Simulation summary

RPBE run on cubic PbTiO₃ in Pm3̄m, No. 221 finished: directionally averaged hole effective mass (harmonic mean) = 0.445 m₀
HSE06@PBE run on SrSn₆N₈ in Imm2, No. 44 finished: calculated band gap = 2.6 eV
GGA-PBEsol run on CsKAgInCl₆ in P4₂/mmc, No. 131 finished: ΔHf = -1.4 eV/atom
EAM (force field) run on Fe₅Co₃Ni₂ in Cmmm, No. 65 finished: volume = 11 A^3/atom
rev-vdW-DF2 run on GeZrO₃ in I4/m, No. 87, at p = 1 GPa (remark: doubtful) finished: directionally averaged hole effective mass (harmonic mean) = 1.787 m₀
LAK run on ZrTa₃Si₄ in Pmm2, No. 25 finished: calculated band gap = 0.0 eV
GGA-PBEsol run on TaVS₅ in I4mm, No. 107, at p = 1 GPa finished: relative volume change = -1.788 %
LDA run on CsCl-type ZrRu, +2.4% biaxial strain parallel to (001), zero out-of-plane strain (remark: without LO-TO splitting) finished: highest optical phonon frequency at Γ = 172 cm^-1
spline MEAM (force field) run on Mo in P63/mmc finished: volume = 15 A^3/atom; vs measured: Mo (Im-3m): volume = 15.58 Å³/atom (diffraction)
GGA-PBEsol run on BiSbO4 in Cmmm, +1.6% biaxial strain in the (001) plane (remark: without LO-TO splitting) finished: highest optical phonon frequency at Γ = 661 cm^-1; vs measured: unstrained BiSbO4 (C2/c): highest zone-centre phonon = 783 cm⁻¹ (powder, Raman)
MACE-MPA-0 (machine-learned potential) run on CuPtS2 in P-3m1 finished: volume = 16 A^3/atom
GGA-PBE run on La₂ScInO₆ in P2₁/c, No. 14 finished: CBM effective mass = 0.59 m₀
GGA-PBE run on KLiTaNbO6 in R3 finished: cell parameter a = 5.624 Å, unit-cell parameter c = 14.12 Å, volumetric mass density = 5.357 g/cm3, average distance from each atom to its closest neighbor = 2.010 Å
GGA-PBE run on B₂NP in R3m, No. 160 finished: CBM effective mass = 0.41 m₀
LAK run on SnGe₆Si in Cm, No. 8, (001)-plane biaxial strain: +1.5% finished: N(E) within ~0.2 eV of EF = 0.007 states/eV per atom
CHGNet 0.3.0 (machine-learned potential) run on ZnFeNiO₄ in Imma, No. 74 finished: volume = 11 A^3/atom
GGA-PBE run on FeCo₃PtNi₃ in P4̄m2, No. 115, uniaxial strain ∥ [001]: -0.8% finished: calculated band gap = 0.0 eV
GGA-PBEsol run on KSn₂AsBr₂ in P6̄m2, No. 187, under +2.4% shear between [0001] and [112̄0] finished: energy relative to the unstrained structure = 1.003 meV per atom, shearing stress (τ) = 0.451 GPa
PBE+D3 run on AuGaI₄ in C2/m, No. 12, at p = 3 GPa finished: volume = 31 A^3/atom
GGA-PBE run on NaLiO in F4̄3m, No. 216 finished: ΔHf = -1.4 eV/atom
GGA-PBEsol run on Hf₂SnGeO₈ in Cmmm, No. 65, (001)-plane biaxial strain: +1% finished: total (electronic + ionic) dielectric constant = 20
LDA run on TaMo₅N₆ in C2/m, No. 12 finished: N(E) within ~0.4 eV of EF = 0.412 states/eV per atom
SevenNet-0 (machine-learned potential) run on TiRuO₄ in P4̄2₁m, No. 113, uniaxial strain ∥ [001]: -0.5% finished: energy relative to the unstrained structure = 0.142 meV per atom, uniaxial stress (tension positive) = -0.868 GPa
MACE-MPA-0 (machine-learned potential) run on MoSiC2 in P3m1 (remark: without LO-TO splitting) finished: highest optical phonon frequency at Γ = 714 cm^-1
GGA-PBE run on Ba2MnSnO6 in P-3m1, +0.5% uniaxial strain along [0001] finished: volume = 16 A^3/atom
GGA-PBE run on HfVP₂ in Imm2, No. 44 finished: volumetric mass density = 7.602 g/cm3, average distance from each atom to its closest neighbor = 2.479 Å, cell parameter a = 3.265 Å, unit-cell parameter b = 3.374 Å, unit-cell parameter c = 11.56 Å, average nearest-neighbor distance at the 6-coordinate Hf site = 2.615 Å
GGA-PBEsol run on α-quartz-type CO₂ finished: relative energy E_rel (reference: P6222 structure) = -153.8 meV per atom
GGA-PBE run on AlIn2Ga3N6 in Cm finished: CBM effective mass = 0.12 m₀
CHGNet 0.3.0 (machine-learned potential) run on Ga₂AlP₃ in P3m1, No. 156 (remark: without LO-TO splitting) finished: highest optical phonon frequency at Γ = 274 cm^-1
EAM (force field) run on AgCuAl2 in P-6m2 (remark: doubtful: it relaxed to a cell whose proportions differ from the given one's by over 8%; without LO-TO splitting) finished: highest optical phonon frequency at Γ = 275 cm^-1
PBE+D3(BJ) run on Sn₂S₃Se in Cm, No. 8, (100)-plane biaxial strain: -1.5% (remark: doubtful) finished: total (electronic + ionic) dielectric constant = 16
GGA-PBEsol run on ZrN in P6₃/mmc, No. 194, (0001)-plane biaxial strain: -0.8% finished: cell parameter a = 3.140 Å, unit-cell parameter c = 5.462 Å, volumetric mass density = 7.494 g/cm3, average distance from each atom to its closest neighbor = 2.270 Å, minimum distance from Zr to its nearest neighbors = 2.270 Å, d_max from Zr to its first coordination shell = 2.270 Å; vs measured: unstrained ZrN (Fm-3m): density = 7.32 g/cm³ (theoretical density)